Simulation summary

We ran r2SCAN on Cu7O3 (#47) and found that its maximum local magnetic moment is 0.58 μB, its magnetization is 0.00 T, its abs((N_↑ − N_↓)/(N_↑ + N_↓)) at E_F is 0.00 % and its E(lowest non-FM order) − E(FM) is -37.3 meV per magnetic atom.
We ran r2SCAN on V2CuSn (I4/mcm) and found that its maximum local magnetic moment is 1.96 μB, its magnetization is 0.00 T, its abs((N_↑ − N_↓)/(N_↑ + N_↓)) at E_F is 0.00 % and its E(lowest non-FM order) − E(FM) is -211 meV per magnetic atom.
We ran r2SCAN+rVV10 on TlFeTe2 (#14) and found that its maximum local magnetic moment is 3.32 μB, its magnetization is 0.00 T and its E(lowest non-FM order) − E(FM) is -249 meV per magnetic atom.
When TiGeMoS4 (#2) is calculated with r2SCAN+rVV10, the maximum local magnetic moment is 0.66 μB, the magnetization is 0.00 T and the E(lowest non-FM order) − E(FM) is -28 meV per magnetic atom.
When Hf3Ti2Co2Pd13 (#123) is calculated with PBEsol (remark: the magnetic order is undecided), the maximum local magnetic moment is 0.93 μB, the magnetization is 0.00 T, the abs((N_↑ − N_↓)/(N_↑ + N_↓)) at E_F is 0.00 % and the E(lowest non-FM order) − E(FM) is -1 meV per magnetic atom.
When CaMnTc2O6 (P42/nmc) is calculated with r2SCAN+U, the maximum local magnetic moment is 4.13 μB, the magnetization is 0.00 T and the E(lowest non-FM order) − E(FM) is -181 meV per magnetic atom.
When FeGa (#194) is calculated with r2SCAN, the maximum local magnetic moment is 2.75 μB, the magnetization is 0.00 T, the abs((N_↑ − N_↓)/(N_↑ + N_↓)) at E_F is 0.00 % and the E(lowest non-FM order) − E(FM) is -49 meV per magnetic atom.
When PbMnZrO5 (#12) is calculated with r2SCAN+U+rVV10 (remark: the magnetic order is undecided), the maximum local magnetic moment is 2.66 μB, the magnetization is 0.33 T and the E(lowest non-FM order) − E(FM) is 0.0 meV per magnetic atom.
When Cr2SiOSe4 (#51) is calculated with r2SCAN+rVV10, the maximum local magnetic moment is 2.81 μB, the magnetization is 0.00 T, the abs((N_↑ − N_↓)/(N_↑ + N_↓)) at E_F is 0.00 % and the E(lowest non-FM order) − E(FM) is -9 meV per magnetic atom.
When CuZnV2O6 (#2) is calculated with r2SCAN+U (remark: the magnetic order is undecided), the maximum local magnetic moment is 0.82 μB, the magnetization is 0.00 T and the E(lowest non-FM order) − E(FM) is -1 meV per magnetic atom.
When SrLaNiCoO6 (#82) is calculated with r2SCAN (remark: the magnetic order is undecided), the maximum local magnetic moment is 2.56 μB and the magnetization is 0.00 T.
When Gd2ScGe2 (#127) is calculated with r2SCAN (remark: the magnetic order is undecided), the maximum local magnetic moment is 7.22 μB, the magnetization is 0.78 T, the abs((N_↑ − N_↓)/(N_↑ + N_↓)) at E_F is 44 % and the E(lowest non-FM order) − E(FM) is -11 meV per magnetic atom.
We ran r2SCAN on CrV2O7 (#119) (remark: the magnetic order is undecided) and found that its maximum local magnetic moment is 1.70 μB, its magnetization is 0.21 T, its abs((N_↑ − N_↓)/(N_↑ + N_↓)) at E_F is 95 % and its E(lowest non-FM order) − E(FM) is 1 meV per magnetic atom.
When MnNiAs (#216) is calculated with r2SCAN, the maximum local magnetic moment is 3.74 μB, the magnetization is 1.06 T, the abs((N_↑ − N_↓)/(N_↑ + N_↓)) at E_F is 81 % and the E(lowest non-FM order) − E(FM) is 189 meV per magnetic atom.
We ran PBEsol on VFe (I4/mcm) and found that its maximum local magnetic moment is 1.19 μB, its magnetization is 0.18 T, its abs((N_↑ − N_↓)/(N_↑ + N_↓)) at E_F is 25 % and its E(lowest non-FM order) − E(FM) is 25 meV per magnetic atom. When VFe (Pm-3m) is measured, the ordered moment is 0.9 μB (for Fe, ordered alloy, sublattice average, slight atomic disorder, neutron diffraction). When VFe (Pm-3m) is measured, the saturation moment per atom is 0.41 μB (saturation magnetisation).
We ran r2SCAN+rVV10 on Co3RhBi4 (#164) and found that its maximum local magnetic moment is 1.64 μB, its magnetization is 0.34 T, its abs((N_↑ − N_↓)/(N_↑ + N_↓)) at E_F is 8 % and its E(lowest non-FM order) − E(FM) is 19 meV per magnetic atom.